Computed values

When tetragonal ZrO2 is calculated with LDA, the volume is 11 Å³ per atom. As measured, ZrO2 (P42/nmc) has a volume of 11.13 Å³/atom (diffraction). We ran PBE on trigonal ordered Cd0.625Hg0.125Zn0.25Se (P3m1, trigonal) (-2% uniaxial strain along [0001]) and found that its volume is 28 Å³ per atom. We ran PET-MAD-S 1.6 (machine-learned potential) on rock-salt CaS (Fm-3m) (+0.75% biaxial strain in the (001) plane) and found that its volume is 24 Å³ per atom. Experimentally, unstrained CaS (Fm-3m) has a volume of 23.03 Å³/atom (diffraction). We ran PBEsol on O3-NaRhO2 (-1.5% biaxial strain in the (0001) plane) and found that its volume is 11 Å³ per atom. In experiments on unstrained NaRhO2 (R-3m), the volume is 10.75 Å³/atom (diffraction). When rhombohedral CdTiN2 (R-3m, rhombohedral) (+0.8% biaxial strain in the (0001) plane) is calculated with PET-OMat-S (machine-learned potential), the volume is 12 Å³ per atom. We ran LDA on orthorhombic CoVSe4 (Cmmm, orthorhombic) (at 5 GPa) and found that its volume is 17 Å³ per atom. We ran SevenNet-0 (machine-learned potential) on orthorhombic ordered SrHf0.5Ti0.5O3 (Amm2, orthorhombic) (-2% biaxial strain in the (001) plane) and found that its volume is 13 Å³ per atom. When rhombohedral ordered ZnSe0.5Te0.5 (R3m, rhombohedral) is calculated with r2SCAN, the volume is 26 Å³ per atom. When Al7As6Sb (I-4m2) is calculated with PBEsol, the volume is 24 Å³ per atom. We ran r2SCAN on monoclinic In3PAs2 (C2, monoclinic) (C2 order with 56% unlike pairs) and found that its volume is 28 Å³ per atom. We ran MACE-MPA-0 (machine-learned potential) on orthorhombic Cd2Bi (Fmmm, orthorhombic) (remark: doubtful: it relaxed to a cell whose proportions differ from the given one's by over 8%) and found that its volume is 27 Å³ per atom. When HgGeO3 (R32) is calculated with SevenNet-l3i5 (machine-learned potential), the volume is 12 Å³ per atom.